Calculated properties

monoclinic InAuGeSe2S2 in C2, No. 5, superlattice with a 3 + 3 repeat; r²SCAN (remark: doubtful: it includes the strain energy of another functional's geometry); formation enthalpy -0.4 eV atom⁻¹
tetragonal SnZnHf4 in P4/mmm, No. 123, superlattice with a 1 + 1 repeat; MACE-MPA-0 (machine-learned potential); formation enthalpy -0.2 eV atom⁻¹
tetragonal PdPtGe in P4/nmm, No. 129; SCAN (remark: doubtful: it includes the strain energy of another functional's geometry); formation enthalpy -0.5 eV atom⁻¹
Ba2OTe in P4/nmm; SCAN (remark: doubtful: it includes the strain energy of another functional's geometry); formation enthalpy -2.5 eV atom⁻¹
orthorhombic Gd2B3C2 in Cmmm, No. 65; GGA-PBEsol; formation enthalpy -0.5 eV atom⁻¹
tetragonal Mn4Pt in I4/m, No. 87; PET-OMat-S (machine-learned potential) (remark: not the ground state); formation enthalpy -0.1 eV atom⁻¹
orthorhombic GaPd2Ca2 in Fdd2, No. 43; r²SCAN; formation enthalpy -0.8 eV atom⁻¹
orthorhombic AgCuRh2Zr8 in Pmmm, No. 47, superlattice with a 1 + 1 repeat; GGA-PBEsol; formation enthalpy -0.3 eV atom⁻¹
orthorhombic InNi2Cu2Y in Imm2, No. 44, superlattice with a 1 + 1 repeat; r²SCAN; formation enthalpy -0.3 eV atom⁻¹
monoclinic Ga2In2AsPSb2 in P2, No. 3, superlattice with a 2 + 2 repeat; r²SCAN+D3(BJ) (remark: doubtful: it includes the strain energy of another functional's geometry); formation enthalpy -0.3 eV atom⁻¹
La2Lu2SiGeO in I4mm, 1 + 1 superlattice; SevenNet-l3i5 (machine-learned potential); formation enthalpy -1.5 eV atom⁻¹
orthorhombic Al2Os in Pnma, No. 62; PET-MAD-S 1.6 (machine-learned potential); formation enthalpy -0.5 eV atom⁻¹
MnFeCo in Cmmm, 1 + 1 superlattice; PET-OMat-S (machine-learned potential); formation enthalpy 0.0 eV atom⁻¹
tetragonal ZnPt2Ni in P4/mmm, No. 123; GGA-PBEsol; formation enthalpy -0.3 eV atom⁻¹
tetragonal AuLa2LiO2Te2 in P-4m2, No. 115; GGA-PBEsol; formation enthalpy -2.1 eV atom⁻¹
orthorhombic Al2CrMnV4 in Pmmm, No. 47, superlattice with a 2 + 2 repeat; GGA-PBEsol; formation enthalpy -0.2 eV atom⁻¹
tetragonal PbCaP2 in I-42d, No. 122; r²SCAN; formation enthalpy -0.4 eV atom⁻¹
rhombohedral In2Ag2SeSTe2 in R3m, No. 160, superlattice with a 2 + 2 repeat; MACE-MPA-0 (machine-learned potential); formation enthalpy -0.3 eV atom⁻¹
HfZrInN in P2/m, 1 + 1 superlattice; MACE-MPA-0 (machine-learned potential); formation enthalpy -1.1 eV atom⁻¹
rhombohedral Mo2TiTaNb3 in R3m, No. 160, superlattice with a 1 + 1 repeat; HSE06; formation enthalpy -0.1 eV atom⁻¹
trigonal Al2Pt2LaAg in P-3m1, No. 164; r²SCAN+SOC; formation enthalpy -0.9 eV atom⁻¹
Zr6CN in P312; LDA (remark: doubtful: it includes the strain energy of another functional's geometry); formation enthalpy -0.8 eV atom⁻¹
rhombohedral HgAsP in R3m, No. 160; HSE06 (remark: doubtful: it includes the strain energy of another functional's geometry); formation enthalpy 0.1 eV atom⁻¹
monoclinic TiCu4GeSe6 in Cm, No. 8; r²SCAN; formation enthalpy -0.5 eV atom⁻¹
monoclinic Ag4SiGeS2Te4 in Cm, No. 8, superlattice with a 2 + 2 repeat; PET-OMat-S (machine-learned potential); formation enthalpy -0.1 eV atom⁻¹
CrTi2HfN4 in Cm; MS-B86bl (remark: doubtful: it includes the strain energy of another functional's geometry); formation enthalpy -1.3 eV atom⁻¹
rhombohedral EuKO2 in R-3m, No. 166; MACE-MPA-0 (machine-learned potential); formation enthalpy -2.4 eV atom⁻¹
monoclinic AuAgTi2 in P2/m, No. 10, superlattice with a 2 + 2 repeat; LDA (remark: doubtful: it includes the strain energy of another functional's geometry); formation enthalpy -0.2 eV atom⁻¹
Cu3Au-type PbPd3; RPA@r²SCAN; formation enthalpy -0.4 eV atom⁻¹ [expt.: formation enthalpy -118.4 kJ/mol, or -0.3068 eV/atom (high-temperature direct synthesis calorimetry)]
trigonal GaAlCu2O4 in P-3m1, No. 164, superlattice with a 1 + 1 repeat; GGA-PBEsol; formation enthalpy -1.7 eV atom⁻¹
monoclinic Hg4Zn2TeSSe4 in Cm, No. 8, superlattice with a 1 + 1 repeat; GGA-PBEsol; formation enthalpy -0.3 eV atom⁻¹
monoclinic ordered YSi1.5Ge1.5 in C2/m, No. 12, superlattice with a 2 + 2 repeat; PET-OMAD-S (machine-learned potential); formation enthalpy -0.5 eV atom⁻¹